Computed values

HSE06 run on Fr2CsCuF6 (Fm-3m) finished: hole mass (harmonic mean over directions) = 1.600 m_e, shear modulus (Hill average) = 10.27 GPa, Young's modulus (Hill average) = 27.83 GPa, elastic constant C11 = 62.19 GPa, elastic constant C12 = 16.84 GPa, elastic constant C44 = 5.65 GPa
r²SCAN run on Zr₆AlC (R3̄, #148) (remark: doubtful) finished: resistivity at 300 K = 142.3 μΩ cm
optB88-vdW run on ZrTi3Ta4Si4 (I4mm) (remark: doubtful: it includes the strain energy of another functional's geometry) finished: formation energy = -0.50 eV/atom
HSE06 run on Cd₂AuAg (Fm3̄m, #225) (remark: doubtful: it includes the strain energy of another functional's geometry) finished: formation energy = -0.17 eV/atom
PBEsol run on Al4AsS3 (I4/mmm) finished: formation energy = -0.57 eV/atom
LDA run on strontium cyanamide (C2/m, #12) finished: volume = 16.3 Å³/atom [experiment: SrCN2 (R-3m): volume = 17.12 Å³/atom (293 K, diffraction)]
HSE06 run on Lu3Ni2O6 (I4/mmm), on the lattice of La3Ni2O6 finished: density of states within about 0.4 eV of the Fermi level = 0.058 states/eV per atom
rev-vdW-DF2 run on CrNi₂PtN (P4/mmm, #123) (remark: doubtful: it includes the strain energy of another functional's geometry) finished: energy of mixing from Ni3PtN and Cr3PtN in the Pm-3m structure = -19.53 meV/atom
r²SCAN run on Mg₂Hf₂AsP₃ (Pm, #6), P = 6 GPa finished: lowest optical phonon at the zone centre (negative if imaginary) = 67.63 cm⁻¹
PBEsol run on MgIn2SnAs4 (I-42m), +1.5% biaxial strain in the (001) plane finished: computed band gap = 0.00 eV
RPA@PBEsol run on tetragonal Rh₂CoSb (remark: doubtful: it includes the strain energy of another functional's geometry) finished: formation energy = -0.25 eV/atom
PBEsol+DMFT run on GeTiO₄ (Cc, #9), +1% equibiaxial strain in (100) finished: computed band gap = 5.83 eV
optB88-vdW run on CaTi₂Ir₂ (I4/mmm, #139) finished: density of states within about 0.2 eV of the Fermi level = 0.826 states/eV per atom
PBEsol run on La₆Te₄SO (C2/m, #12), P = 8 GPa (remark: without LO-TO splitting) finished: highest zone-center phonon = 324 cm-1
PBEsol run on CaOBr (C2/m) (remark: without LO-TO splitting) finished: highest zone-center phonon = 803 cm-1
r²SCAN run on Cu₃BiTe₄ (I4/mmm, #139) finished: density of states within about 0.2 eV of the Fermi level = 0.570 states/eV per atom
SOGGA11 run on In2GaAlAs4 (Cm) finished: volume = 25.6 Å³/atom
LDA run on TaNbPd2 (P4mm), on the lattice of TaVPd2 finished: density of states within about 0.2 eV of the Fermi level = 0.658 states/eV per atom, mean Fermi velocity = 4.077 10⁵ m/s
HSE06 run on MgCd₂Ir₂Ag (I4mm, #107) finished: density of states within about 0.4 eV of the Fermi level = 0.283 states/eV per atom, energy of mixing from Mg3Ir2Ag and Cd3Ir2Ag in the P4/mmm structure = -4.449 meV/atom
WC run on Ge₂C (I4̄m2, #119) finished: density of states within about 0.2 eV of the Fermi level = 0.069 states/eV per atom
r²SCAN run on GaAl₄BN₆ (Cm, #8) finished: formation energy = -1.27 eV/atom
CHGNet 0.3.0 (machine-learned potential) run on NiSi2 (Fm-3m), -0.75% biaxial strain in the (110) plane finished: energy relative to the unstrained cell = -0.952 meV/atom, mean in-plane stress, positive in tension = 0.601 GPa
PBEsol run on KGeAs (R3m, #160) finished: hole mass (harmonic mean over directions) = 0.270 m_e, shear modulus (Hill average) = 22.96 GPa, Young's modulus (Hill average) = 56.33 GPa, elastic constant C11 = 75.13 GPa, elastic constant C12 = 19.66 GPa
HISS run on Rb₂Zn₂OSeS (Cm, #8) finished: volume = 23.0 Å³/atom
PBEsol run on SrPt₃Ag₂ (P6/mmm, #191) finished: density of states within about 0.2 eV of the Fermi level = 0.362 states/eV per atom, shear modulus (Hill average) = 60.60 GPa, Young's modulus (Hill average) = 158.8 GPa, elastic constant C11 = 224.8 GPa, elastic constant C12 = 97.24 GPa, elastic constant C13 = 86.22 GPa
PBEsol run on Cd4ZnSe5 (I-4m2) (remark: without LO-TO splitting) finished: highest zone-center phonon = 209 cm-1
r2SCAN+rVV10 run on 1T-manganese diselenide, +2.25% (0001) biaxial strain, out-of-plane dimension fixed finished: lowest optical phonon at the zone centre (negative if imaginary) = 136.2 cm⁻¹
SevenNet-0 (machine-learned potential) run on La₂Ga₂O₂Se₃S (Pmc2₁, #26) finished: lowest optical phonon at the zone centre (negative if imaginary) = 41.62 cm⁻¹
PBEsol run on Sr₂SiF₈ (C2/m, #12), +1% strain applied along the [001] axis finished: computed band gap = 6.74 eV
AM05 run on Pd4Pt2Ge3 (Amm2) finished: computed band gap = 0.00 eV
PBEsol run on lithium peroxide (P6̄m2, #187), P = 4 GPa finished: computed band gap = 1.63 eV [experiment: LiO (P63/mmc) at ambient pressure: optical gap = 3.0 eV (powder, 295 K, UV/Vis diffuse reflectance)]
WC run on Ti₆RuTe₂ (P6̄2m, #189) finished: density of states within about 0.2 eV of the Fermi level = 1.065 states/eV per atom